First-principles data

* B1 aluminum nitride: r2SCAN volume 8.2 Å³/atom; vs experimental value: AlN (P63mc): volume = 10.43 Å³/atom (diffraction)
* AlIn2Sc2N5 in R3m: PBEsol mean electronic relative permittivity 9.254, long-wavelength refractive index (mean over directions) 3.042
* Zn2MgO3 in P3m1, V(O)^0 defect (site 5 of 6), 36-atom simulation cell, with respect to the elemental phases: MACE-MPA-0 (machine-learned potential) formation energy 4.28 eV
* lanthanum oxide (La2O3) in P-3m1, La(i)^0 defect, 30-atom simulation cell, -1% equibiaxial strain parallel to (0001): PBE (remark: doubtful: the moment doesn't fit the electron count, so bands are partly filled on this k-mesh) net spin moment of the cell 0.625 μB, largest spin moment on one atom 0.150 μB